{"compound": "In₃Lu", "space_group": "Pm3̄m, no. 221", "method": "CHGNet 0.3.0 (machine-learned potential)", "mean atomic volume [Å³/atom]": 24, "lab value": "volume = 23.59 Å³/atom (diffraction)"}
{"compound": "cubic strontium stannate", "method": "PET-OMAD-S (machine-learned potential)", "mean atomic volume [Å³/atom]": 13, "lab value": "SrSnO3 (Pnma): volume = 13.07 Å³/atom (diffraction)"}
{"compound": "zirconium silicate", "space_group": "Cmmm, no. 65", "method": "DFT (PBEsol)", "mean atomic volume [Å³/atom]": 10, "lab value": "ZrSiO4 (I41/amd): volume = 10.90 Å³/atom (diffraction)"}
{"compound": "MoTi₃Si₃Ge", "space_group": "Pm, no. 6", "system": "-2% biaxial strain in the (001) plane", "method": "DFT (PBEsol)", "mean atomic volume [Å³/atom]": 14}
{"compound": "SnGeSiN₄", "space_group": "Pm, no. 6", "method": "PET-OMAD-S+D3(BJ) (machine-learned potential)", "mean atomic volume [Å³/atom]": 13}
{"compound": "rock salt scandium antimonide", "space_group": "Fm3̄m, no. 225", "method": "RPBE", "mean atomic volume [Å³/atom]": 26, "lab value": "volume = 25.14 Å³/atom (diffraction)"}
{"compound": "NaSr2AsI2", "space_group": "P-6m2", "method": "DFT (PBEsol)", "mean atomic volume [Å³/atom]": 35}
{"compound": "TiMnSi", "space_group": "Pnma", "method": "DFT (PBE)", "mean atomic volume [Å³/atom]": 14}
{"compound": "SiGe", "space_group": "Iba2, no. 45", "system": "+3.6% biaxial strain in the (001) plane", "method": "MACE-MPA-0 (machine-learned potential)", "mean atomic volume [Å³/atom]": 21}
{"compound": "Ga5P2As3", "space_group": "R3m", "method": "GFN1-xTB (tight binding)", "mean atomic volume [Å³/atom]": 23}
{"compound": "In4GaAs3Sb2", "space_group": "Cm", "system": "+1.6% biaxial strain in the (010) plane", "method": "DFT (PBEsol)", "mean atomic volume [Å³/atom]": 30}
{"compound": "fcc aluminum", "method": "DFT (PBEsol)", "mean atomic volume [Å³/atom]": 16, "lab value": "volume = 16.41 Å³/atom (diffraction)"}
{"compound": "AlGaSb₂", "space_group": "P3m1, no. 156", "method": "PBEsol+D3(BJ)", "mean atomic volume [Å³/atom]": 28}
{"compound": "Cd₂ZnBaO₄", "space_group": "P4/mmm, no. 123", "method": "MACE-MPA-0 (machine-learned potential)", "mean atomic volume [Å³/atom]": 16}
{"compound": "GeMoO5", "space_group": "Pmn21", "method": "PET-OMat-S (machine-learned potential)", "mean atomic volume [Å³/atom]": 13}
{"compound": "CdScGaC2", "space_group": "P-4m2", "method": "DFT (PBEsol)", "mean atomic volume [Å³/atom]": 16}
{"compound": "HfZrO4", "space_group": "P-4m2", "method": "DFT (r2SCAN)", "mean atomic volume [Å³/atom]": 11}
{"compound": "NbSbF", "space_group": "R3m, no. 160", "method": "optB88-vdW", "mean atomic volume [Å³/atom]": 20}
{"compound": "Sn₅Se₂Te₃", "space_group": "R3̄m, no. 166", "system": "+1.2% uniaxial strain along [0001]", "method": "PET-MAD-S 1.6 (machine-learned potential)", "mean atomic volume [Å³/atom]": 31}
{"compound": "Cd₂MgTeO₆", "space_group": "Fm3̄m, no. 225", "method": "SevenNet-l3i5 (machine-learned potential)", "mean atomic volume [Å³/atom]": 12}
{"compound": "GeSnO₃", "space_group": "Amm2, no. 38", "method": "DFT (PBE)", "mean atomic volume [Å³/atom]": 14}
{"compound": "Pb2TiNbO6", "space_group": "P4/mmm", "method": "SevenNet-0 (machine-learned potential)", "mean atomic volume [Å³/atom]": 13}
{"compound": "VCrF₆Cl₂", "space_group": "Fm3̄m, no. 225", "method": "PET-OMat-S (machine-learned potential)", "mean atomic volume [Å³/atom]": 13}
{"compound": "RhRu", "space_group": "R3̄m, no. 166", "method": "SCAN", "mean atomic volume [Å³/atom]": 14}